HSE06@PBE gives gallium aluminum oxide (GaAlO3) (R-3) a computed bandgap of 5.9 eV. When GaAlO3 (alloy, R-3c) is measured, the band gap is 6.45 eV (film, XPS energy-loss onset).
HSE06@PBE predicts that the Al1 As2 Ga2 P1(11-20) surface (P3m1) (8.0 Å slab) has a CBM depth below vacuum of 3.8 eV.
GGA-PBE predicts that neutral interstitial O in Au-Cd compound Au3Cd (Pm-3m) (32 atoms per supercell) has a maximum host-atom displacement of 0.370 angstrom.
LDA predicts that a sheet of MoSeTe (Pm) (1 layer) has a computed bandgap of 0.0 eV.